DFT results

According to MS1, Ca2PdZnP2 (space group P-6m2) has a volume of 20.4 Å^3/atom.
At the SevenNet-l3i5 (machine-learned potential) level, hexagonal Sc6Se5S (space group P-62m, hexagonal) shows a volume of 20.4 Å^3/atom.
At the PET-OMat-S (machine-learned potential) level, tetragonal RbCsMgBr4 (space group I4mm, tetragonal) shows a volume of 37.2 Å^3/atom.
According to PET-OMat-S+D3(BJ) (machine-learned potential), monoclinic YScIn2N4 (space group P2/m, monoclinic) has a volume of 12.8 Å^3/atom.
At the OFR2 level, rock-salt zirconium nitride (space group Fm-3m, cubic) (under biaxial strain of -0.8% in the (110) plane) shows a volume of 11.8 Å^3/atom. As measured, unstrained ZrN (Fm-3m) has a volume of 11.99 Å³/atom (diffraction).
According to SCAN, NiAs-type barium oxide (uniaxial strain ε = -1.2% along [1-100]) has a volume of 20.3 Å^3/atom.
At the r2SCAN level, rhombohedral Sc2YAl2N5 (space group R3m, rhombohedral) shows a volume of 10.8 Å^3/atom.
At the LDA level, monoclinic SnGe3O4 (space group Pm, monoclinic) shows a volume of 15.2 Å^3/atom.